DFT results

When VH4O2Cl2 (C2/m) is calculated with PBEsol+DMFT (remark: not the ground state), the largest lasting magnetic moment of any d shell in the paramagnetic regime is 2.968 μ_B and the maximum short-time (τ = 0) d-shell moment is 3.036 μ_B.

When the hexagonal YCuP(11-20) surface (P-6m2) (11.7 Å slab) is calculated with WC, the E_vac − EF is 3.8 eV.

We ran MACE-MPA-0 (machine-learned potential) on tetragonal SrCaCu4O4 (I-4m2) and found that its maximum zone-centre phonon frequency ω_max of the modelled cell is 582.0 1/cm and its mixing energy relative to SrCu2O2 and CaCu2O2 in the I41/amd structure is 6.705 meV per atom.

We ran evGW0@PBEsol on rhombohedral Bi2Se2Te (R3m) and found that its calculated minimum direct band gap is 0.659 eV. Measurements on Bi2Se2Te (alloy, R-3m) find a band gap of 0.25 eV (ARPES at 10-80 K).

When the tetragonal ordered Ba0.25Sr0.75S(110) surface (P4/mmm) (6.1 Å slab) is calculated with HISS (remark: doubtful: it includes the strain energy of another functional's geometry), the surface energy γ is 0.4 J m⁻².

We ran DFT-HSE06 on substitutional copper on the titanium site in ramsdellite TiO2 (Pnma) (sublattice concentration 1/8) and found that its calculated width of the largest electronic gap close to EF is 1.984 eV, its calculated energy separation between the highest filled and lowest empty states is 1.984 eV, its cell spin magnetic moment is 1 μ_B and its maximum site-projected spin moment is 0.663 μ_B. Measurements on undoped TiO2 (anatase, I41/amd) find a band gap of 3.2 eV.

We ran HSEsol on the rhombohedral ordered Mg0.25Hg0.75Te(11-20) surface (R3m) (9.2 Å slab) and found that its calculated minimum direct band gap is 1.593 eV.

When substitutional indium on the zinc site in hexagonal Sc3ZnN2 (P63/mmc) (sublattice concentration 1/8) is calculated with DFT-PBEsol, the near-Fermi-level density of states (DOS, window half-width ≈ 0.4 eV) is 0.495 states/eV per atom.

We ran evGW@r2SCAN on substitutional barium on the rubidium site (4-fold site) in orthorhombic Rb2PdO2 (Cmc21) (sublattice concentration 1/12) (remark: doubtful) and found that its calculated width of the largest electronic gap close to EF is 1.977 eV and its calculated energy separation between the highest filled and lowest empty states is 1.977 eV.

When the monoclinic ordered Rb0.2Na0.8I(010) surface (C2/m) (9.3 Å slab) is calculated with DFT-HSE06, the calculated minimum direct band gap is 4.235 eV.

When NaBa3SrTa3O12 (R-3m) is calculated with MACE-MPA-0 (machine-learned potential) (remark: doubtful: the cell and its end members may not have kept one structure), the mixing energy relative to NaBa4Ta3O12 and NaSr4Ta3O12 in the Im-3m structure is 1.760 meV per atom.

When a neutral vacancy on the aluminum sublattice (next to 4 P) in monoclinic In2Al2P3As (Cm) (32 atoms/cell) is calculated with DFT-HSE06, the calculated width of the largest electronic gap close to EF is 1.817 eV and the calculated energy separation between the highest filled and lowest empty states is 0.000 eV.

We ran DFT-PBEsol on orthorhombic EuF3 and found that its a-axis lattice constant is 6.591 angstrom, its unit-cell parameter b is 6.993 angstrom and its cell length c is 4.356 angstrom. When it is measured, a = 6.623, b = 7.018, c = 4.396 Å (293 K, X-ray diffraction, on the paper's own axes).

We ran TM on substitutional selenium on the iodine site (site 2 of 3) in orthorhombic ordered TiBr0.5I2.5 (Amm2) (sublattice concentration 1/20) (remark: doubtful: the cells may differ in a second way, such as a distortion that only some of them made, so their differences needn't come from the stated change) and found that its cell spin magnetic moment is 1 μ_B and its maximum site-projected spin moment is 0.376 μ_B.

We ran DFT-PBEsol on triclinic Y4Hf3O12 (P-1) (remark: doubtful) and found that its directionally averaged hole effective mass (harmonic mean) is 1.890 m_0.

We ran DFT-r2SCAN on the (110) surface of MgFeRhPt (F-43m) (4.3 Å film) and found that its magnetic moment is 1.1 μB per atom.